Calculated properties

compound  space group  theory  remark  heat of formation [eV atom⁻¹]  experimental value
Na2CdGe2Se6  Cc  SCAN  -  -0.7  -
MnBr2  P-3m1  r²SCAN+U+rVV10  -  -1.3  formation enthalpy -379 kJ/mol, or -1.31 eV/atom (trigonal, 298 K)
CdMoTeO6  P-421m  r²SCAN  -  -1.6  -
argyrodite-type Ag8SiS6  Pna21  revPBE+D3  it relaxed far from the starting structure  -0.2  -
CdCl2-type NiI2  R-3m  LAK  -  -0.4  formation enthalpy -23 kcal/mol (CdCl2 type, 298 K)
corundum-type V2O3  -  vdW-DF2  -  -2.6  formation enthalpy -290 kcal/mol (298 K)
rhombohedral TiF3  R-3c  rev-vdW-DF2  -  -3.4  formation enthalpy -1412.1 kJ/mol (298 K)
cerussite (PbCO3)  -  BEEF-vdW, with its ensemble's spread  -  -1.4  formation enthalpy -699.1 kJ/mol (orthorhombic, 298 K)
zinc-blende CuF  -  PET-OMat (a learned potential that was trained on PBE), at its own relaxed structure and not DFT's  -  -0.8  -
Bi2Hg3S2Cl8  C2/m  HSE06  -  -0.8  -
Cr2GaC  P63/mmc  RPBE  -  -0.1  -
TaCl5  C2/m  PET-OMat (a learned potential that was trained on PBE), at its own relaxed structure and not DFT's  -  -1.4  formation enthalpy -859 kJ/mol (monoclinic, 298 K)
Cs4Ge(P2Se6)2  Pca21  HSE06  it relaxed far from the starting structure  -0.7  -
Y5Pb3  P63/mcm  vdW-DF3-opt2  -  -0.6  formation enthalpy -518.4 kJ/mol (high-temperature direct synthesis calorimetry)
PdGa  P213  OFR2  -  -0.6  formation enthalpy -143 kJ/mol (give or take 0.024, by high-temperature direct synthesis calorimetry)
D022 NbAl3  I4/mmm  B3LYP  -  -0.5  -
K2CrO4  Pnma  PBE  -  -2.0  formation enthalpy -1403.7 kJ/mol (298 K)
URu2Si2  I4/mmm  BLYP  -  -0.6  -
BiMg2VO6  Pnma  LDA  -  -2.6  -
Ba2YCu4O8  Cmmm  vdW-DF3-opt2  -  -1.9  -
akimotoite (MgSiO3)  -  BEEF-vdW  -  -2.7  formation enthalpy -1490 kJ/mol (ilmenite, 298 K)
perovskite BaZrS3  Pnma  revPBE+D3  -  -2.0  -
α-Cs3Sb2Cl9  P321  LDA  -  -1.6  -
1T-ZrSe2  -  HSE06+D3  -  -1.5  -
LaIr3  R-3m  BEEF-vdW, with its ensemble's spread  -  -0.5  -
KV2O4(IO3)3  Ima2  PBE+D3  -  -1.2  -
α-CsCl  Pm-3m  optB86b-vdW  -  -2.2  formation enthalpy -106.2 kcal/mol, or -2.303 eV/atom
Heusler Ni2HfAl  -  LDA  -  -0.7  formation enthalpy -232.8 kJ/mol, or -0.6032 eV/atom (high-temperature direct synthesis calorimetry)
cubic SrF2  Fm-3m  r²SCAN0  -  -4.3  formation enthalpy -290.9 kcal/mol (CaF2 type, 298 K)
NbS2Cl2  C2/m  revTPSS  it relaxed far from the starting structure  -1.1  -
Na2B8O13  P21/c  PBEsol  -  -2.5  formation enthalpy -5902.8 kJ/mol (298 K)
AlO(OH)  Pmn21  r²SCAN0  -  -2.5  AlO(OH) (boehmite, Cmcm): formation enthalpy -990.4 kJ/mol, or -2.566 eV/atom (298.15 K)